Lu₄CGa₂ (space group I4/mmm) | hybrid DFT (HSE06) | volume: 22 Å3/atom
SnZn₂K₂Rb₂Si (space group Amm2) | HLE16 | electron effective mass: 1.06 m_0
Ti₃Zr₂Si₄ (space group P2₁/c) | revTPSS (remark: doubtful: it includes the strain energy of another functional's geometry) | E_f: -1.0 eV/atom
Cr₂P₂O₇ (space group P2₁/c) | DFT (r2SCAN) | volume: 12 Å3/atom; vs experiment: Cr2P2O7 (C2/c): volume 11.83 Å³/atom (140 K, diffraction)
Cr₃Ti₂Zr₂N₇ (space group R3m) | PET-OMat-S (machine-learned potential) | lowest optical-branch frequency at the BZ center (negative for an imaginary mode): 77.93 cm⁻¹
Cu6AlSn (space group P-6m2) | DFT (r2SCAN) | volume: 13 Å3/atom
KTlCdHfS4 (space group I222) | hybrid DFT (HSE06) | calculated band gap Eg: 3.7 eV
Lu₂Ca₂O₅ (space group P4/mmm) | mBJ | calculated lowest direct band-gap energy E_dir: 3.052 eV
NiCo₈Ru₂ (space group C2/m) | DFT (r2SCAN) | average DOS within approximately ±0.4 eV of the Fermi level: 0.885 states/eV per atom | spin polarization near the Fermi level: -54.96 % | highest spin magnetic moment among all atomic sites: 2.009 μB
NiPt₂CoFe₆ (space group P4mm) | DFT (PBEsol) | E_f: -0.1 eV/atom
AlFeKH₆ (space group P312), on the lattice of KOsAlH6 | hybrid DFT (HSE06) | calculated lowest direct band-gap energy E_dir: 3.481 eV
Hg₃PbSe₃Te (space group Pmm2) | TM (remark: doubtful: it includes the strain energy of another functional's geometry) | E_f: -0.1 eV/atom
CdPb₃Te₄ (space group R3̄m), -1.2% biaxial strain in the (0001) plane | DFT (PBEsol) | calculated lowest direct band-gap energy E_dir: 0.700 eV
double perovskite TaAlSr₂O₆ | TPSSh | calculated lowest direct band-gap energy E_dir: 4.589 eV | median optical transition energy E_med: 10.37 eV
fct PtCo, +4.5% biaxial strain in the (001) plane, other dimensions held | MEAM (force field) | strain-induced change in total energy: 80.10 meV atom⁻¹ | average of the two in-plane principal stresses (tension taken as positive): 18.60 GPa
ordered In₂.₅Ga₀.₅S₄ (space group I4̄) | MACE-MPA-0 (machine-learned potential) | E_f: -0.5 eV/atom